Calculated properties

HSE06@PBE run on Rb2TaNbO6 in Fm-3m, on the lattice of K2TaNbO6 finished: computed band gap = 3.59 eV
GGA-PBEsol run on Ba2ZnN2 in I4/mmm finished: ρ = 5.610 g/cm³, ⟨d_NN⟩ = 2.130 Å, lattice constant a = 4.123 Å, unit-cell parameter c = 12.81 Å, mean bond length between the Ba site and its 5 nearest neighbours = 2.855 Å; vs lab value: a = 4.152, c = 13.055 Å (diffraction)